[r2SCAN] Fe4Pd3Rh [C2/m, No. 12]: D_calc = 9.81 g/cm^3, formation energy with respect to competing phases = 49 meV atom⁻¹, cohesive energy per atom = 4.67 eV per atom, N(E_F) = 0.67 per eV per atom
[r2SCAN+rVV10] RbOH·H2O [Cmc21]: V/N = 11.5 A^3/atom
[r2SCAN+rVV10] AgF6Pt [P-1, No. 2]: V/N = 13.1 A^3/atom
[r2SCAN] Li3MgO5Ta [P-1, No. 2]: magnetization M = 0.00 Bohr magnetons per atom
[HSE06] STl [P2_1/c, No. 14]: calculated E_g^dir = 1.85 eV; vs expt.: STl (α-NaFeO2 type, R-3m): optical gap = 1.0 eV (normal conditions, approximate, optical absorption)
[r2SCAN] VF3 [Im-3]: V/N = 13.0 A^3/atom; vs expt.: VF3 (R-3c): volume = 12.95 Å³/atom (diffraction)
[PBEsol with ACBN0's U's] BaCu2Se5Tl2 [P222_1, No. 17]: site-averaged ACBN0 Hubbard correction U for the p manifold of the anion with the highest electronegativity = 2.2 eV
[an optimally tuned hybrid with spin-orbit coupling] Ag2BRbS3 [Pmmn, No. 59]: calculated bandgap energy = 2.72 eV
[r2SCAN+rVV10] HgO [R-3, No. 148]: D_calc = 9.65 g/cm^3, cohesive energy per atom = 2.11 eV per atom; vs expt.: HgO (Pnma): density = 11.14 g/cm³ (293 K, red form), cohesive energy = 401.32 kJ/mol (enthalpy of atomisation at 298.15 K)
[PBEsol+U+V (U and V by linear response)] Cl6TcV [P312, No. 149], element: Tc: maximum local magnetic moment (PBEsol+U+V) = 2.47 μB
[PBE] Co3Ge2Lu [P6/mmm, No. 191]: magnetization M = 0.00 Bohr magnetons per atom
[HSEsol] AgAuS [Cmcm, No. 63]: V/N = 21.4 A^3/atom